Calculated properties

[DFT-r2SCAN] theta-Al2Cu (space group I4/mcm): volume = 14 Å³ per atom; vs experiment: volume = 14.96 Å³/atom (diffraction)